Calculated properties

With DFT (LDA), we obtain for the (001) surface of rock-salt magnesium oxide (8.4-Å-thick slab) an IP of 5.38 eV. In the lab, MgO (Fm-3m) shows an ionisation energy of 6.7 eV (MIES). With HSE06@PBE, we obtain for the (112̄0) surface of PtRb₂C₂ (space group P3̄m1) (5.5-Å-thick slab) an IP of 1.84 eV. Calculations on the (111) surface of C (space group Fd-3m) (8.2 Å film, hydrogen-capped) with hybrid DFT (HSE06) yield an IP of 4.33 eV. With DFT-PBE, we obtain for the (101̄0) surface of SiGe (space group R3̄m) (H-passivated thin film, t = 6.9 Å) an IP of 4.86 eV. Calculations on the (100) surface of In₅PAs₄ (space group I4̄m2) (4.3-Å-thick slab) with DFT (r2SCAN) yield an IP of 5.37 eV. With SCAN, we obtain for the (001) surface of B20 iron monosilicide (4.5-Å-thick slab) (remark: doubtful) an IP of 4.86 eV. With DFT (r2SCAN), we obtain for the (112̄0) surface of InGaZnO₄ (IGZO) (space group R3m) (4.9-Å-thick slab) an IP of 5.94 eV. Calculations on a sheet of Ga2SeS (space group P3m1) (2 layers) with PBE+D3 yield an IP of 5.59 eV. With DFT-PBE, we obtain for the (001) surface of germanium-III (H-passivated thin film, t = 5.4 Å) an IP of 5.22 eV. With optB88-vdW, we obtain for the (001) surface of rock-salt PbSe (space group Fm-3m) (15.5 Å film) an IP of 4.71 eV. Calculations on a nanosheet of BN (boron nitride) (space group Fmm2) (number of layers: 2) with rev-vdW-DF2 yield an IP of 5.92 eV. With DFT-PBEsol, we obtain for the (010) surface of ZrGeO4 (space group Cmmm) (6.7 Å film) an IP of 7.55 eV. With DFT (r2SCAN), we obtain for the (001) surface of Ge7Si (space group C2/m) (8.0 Å film, hydrogen-capped) an IP of 4.65 eV. Calculations on the (110) surface of SnSSe (space group Imma) (8.0 Å film) with HSE06@PBE yield an IP of 6.38 eV. Calculations on the (112̄0) surface of AlBP₂ (space group P3m1) (7.0-Å-thick slab) with DFT-PBE yield an IP of 5.23 eV. Calculations on the (0001) surface of InGaO3 (space group R-3) (4.7 Å film) with DFT-PBEsol yield an IP of 5.34 eV. Calculations on a nanosheet of 1T-tin diselenide (number of layers: 2) with DFT (LDA) yield an IP of 6.09 eV. With r2SCAN0+D4, we obtain for the (100) surface of Na₃K₂Cl₅ (space group I4/mmm) (8.4-Å-thick slab) an IP of 7.57 eV. Calculations on the (010) surface of Sc₃Y₂N₅ (space group Immm) (9.3-Å-thick slab) with optB88-vdW yield an IP of 3.59 eV. Calculations on the (100) surface of gamma-P3N5 (space group Imm2) (5.2 Å film) with PBE+D4 yield an IP of 6.93 eV. With PBE0@PBE, we obtain for a sheet of HfZrSe4 (space group C2/m) (2 layers) an IP of 6.24 eV. Calculations on a nanosheet of WSeTe with DFT-PBE (remark: doubtful) yield an IP of 4.59 eV. Calculations on a nanosheet of PbF₄ (lead tetrafluoride) (space group I4/mmm) (number of layers: 3) with HSE06@PBE yield an IP of 12.10 eV. Calculations on the (100) surface of Ga2AlP3 (space group I-4m2) (7.7 Å film) with DFT-PBEsol yield an IP of 5.50 eV. Calculations on the (110) surface of rock-salt BaO (space group Fm-3m) (7.8 Å film) with HSE06@PBE yield an IP of 3.84 eV. When BaO (Fm-3m) is measured, the ionisation energy is 5 eV (photoemission threshold). With DFT (LDA), we obtain for a nanosheet of SnGeSe₂ (space group Pmc2₁) (number of layers: 2) (remark: doubtful) an IP of 4.34 eV. With DFT-PBEsol, we obtain for the (11-20) surface of GaAlN2 (space group P3m1) (7.9 Å film) an IP of 5.74 eV. With HSEsol, we obtain for the (11-20) surface of InGaPAs (space group P3m1) (6.1 Å film) an IP of 5.75 eV. With DFT-PBEsol, we obtain for the (110) surface of zinc-blende ZnS (space group F-43m) (17.1 Å film) an IP of 6.04 eV. Experiment gives it an ionisation energy of 7.5 eV ((110) face, photoemission). Calculations on the (112̄0) surface of Si₂GeSn (space group R3m) (H-passivated thin film, t = 8.2 Å) with DFT (LDA) yield an IP of 4.70 eV. Calculations on the (001) surface of alpha-tin (H-passivated thin film, t = 10.0 Å) with DFT (LDA) yield an IP of 4.99 eV. With DFT (r2SCAN), we obtain for the (112̄0) surface of Al₂NP (space group P3m1) (5.2-Å-thick slab) an IP of 5.57 eV.